DFT results

formula; space group; system; functional; remark; result; experiment
Si₃B₁₀C; Cm; -; r2SCAN+rVV10; -; "mass per unit volume 2.53 g/cm^3; cohesive energy 6.05 eV per atom"; -
Sr2Mg3O5; Pmmn; -; r²SCAN; -; "mass per unit volume 4.20 g/cm^3; signed distance to the hull of all other phases (positive above) 69 meV/atom; cohesive energy 5.20 eV per atom"; -
GdCo; I4₁/amd; (001)-oriented surface; r²SCAN; -; E_vac − EF 2.30 eV; -
Cu₃InAlBi₃; P1̄; -; r2SCAN+rVV10; -; E_form -0.06 eV per atom; -
Y₂RuO₅; I4/m; -; r²SCAN; -; E_form -2.82 eV per atom; -
MgBeTe₂; Pmn2₁; -; r2SCAN+rVV10; -; "mass per unit volume 4.94 g/cm^3; signed distance to the hull of all other phases (positive above) 51 meV/atom; cohesive energy 3.37 eV per atom"; -
NiCo3S4; P1; -; r2SCAN+rVV10; -; E_form -0.47 eV per atom; -
TaMn; I41/amd; -; r²SCAN; -; "modulus of rigidity 84 GPa; elastic modulus (E) 212 GPa"; -
ScNi₄Si₃; Cm; -; r²SCAN; -; atomic volume 12.6 Å³/atom; -
ZrNbMn₄; F4̄3m; double counting: fixed, bands: r2scan, kelvin: 600; r2SCAN+DMFT at 600 K with a fixed double counting; -; proportion of states on the magnetic ions at the poorer edge of the DMFT band gap, defined as 0 if the gap is absent or set by a broad band 0.00 %; -
VFeSi; Pnma; -; r²SCAN; -; bulk modulus K 172 GPa; -
Sc₆MnNi; Amm2; -; r²SCAN; -; atomic volume 21.2 Å³/atom; -
ZnAl₂SnO₅; I4mm; -; r2SCAN+rVV10; -; "mass per unit volume 4.51 g/cm^3; signed distance to the hull of all other phases (positive above) 377 meV/atom; cohesive energy 5.23 eV per atom"; -
CoHfO₃; P6₃mc; -; r2SCAN+U; -; mass per unit volume 8.05 g/cm^3; -
NaIrSi; P4/nmm; -; r2SCAN+rVV10; -; bulk modulus K 68 GPa; -
GeO2; P21/c; -; HSE06; -; "Young's modulus calculated with HSE06 381 GPa; shear modulus calculated with the HSE06 hybrid functional 152 GPa; bulk modulus B 261 GPa"; GeO2 (amorphous): Young's modulus 43 GPa, shear modulus 18 GPa, bulk modulus 23 GPa
Sr5V6O18; Pmmm; -; PBEsol+DMFT at 600 K; -; proportion of states on the magnetic ions at the poorer edge of the DMFT band gap, defined as 0 if the gap is absent or set by a broad band 0.00 %; -
SrSn₂Se₅; P2₁/m; -; r²SCAN; -; "mass per unit volume 5.29 g/cm^3; signed distance to the hull of all other phases (positive above) 46 meV/atom; cohesive energy 3.49 eV per atom"; -
Cs₂HgP; R3̄m; -; r2SCAN+rVV10; -; atomic volume 38.9 Å³/atom; -
Sn2Si; C2/c; -; r²SCAN; -; E_form 0.05 eV per atom; -
MoC; Amm2; (106)-oriented surface; r²SCAN; -; surface energy σ 3.56 J/m^2; -
NiAs2S4; P21/c; -; r2SCAN+rVV10; -; E_form -0.22 eV per atom; -
ZrNb₃Fe₈; P3̄m1; -; r²SCAN; -; E_form -0.06 eV per atom; -
CaNb₃O₈; Cm; -; r²SCAN; the magnetic order is undecided; "largest atomic magnetic moment 0.28 μ_B; μ0M 0.07 T; absolute DOS spin polarization at EF 17 %"; -
Ge₂MoO₇; Cmmm; -; r2SCAN+rVV10; -; net magnetic moment μ 0.00 μB/atom; -
AgZn₂BSe₄; I4̄2m; -; r2SCAN+rVV10; -; atomic volume 20.7 Å³/atom; -
YGa₂; P6/mmm; -; r²SCAN; -; E_form -0.77 eV per atom; formation enthalpy -204 kJ/mol (give or take 0.024, by direct synthesis calorimetry)
CaLaFeO₄; P4/nmm; -; r2SCAN+U; -; E_form -2.92 eV per atom; -
Mg₃VO₄; Pm3̄m; double counting: following, bands: r2scan, kelvin: 600; r2SCAN+DMFT at 600 K; -; proportion of states on the magnetic ions at the poorer edge of the DMFT band gap, defined as 0 if the gap is absent or set by a broad band 0.00 %; -
Sc₂Zr₄O₈Se₂S; P3m1; -; r2SCAN+rVV10; -; "mass per unit volume 5.32 g/cm^3; signed distance to the hull of all other phases (positive above) 67 meV/atom; cohesive energy 6.97 eV per atom"; -
Ba₄ScCrRu₂O₁₂; P4/mmm; -; r²SCAN; -; net magnetisation per magnetic atom with non-collinear spins allowed 1.00 μ_B; -
Cs2ErInBr6; Fm-3m; -; HSE06, on r2SCAN+rVV10's cells; 4f levels left out; "pressure derivative of the HSE06 energy gap -286.1 meV per GPa; derivative of the HSE06 energy gap with respect to the logarithm of the volume 5.45 eV"; -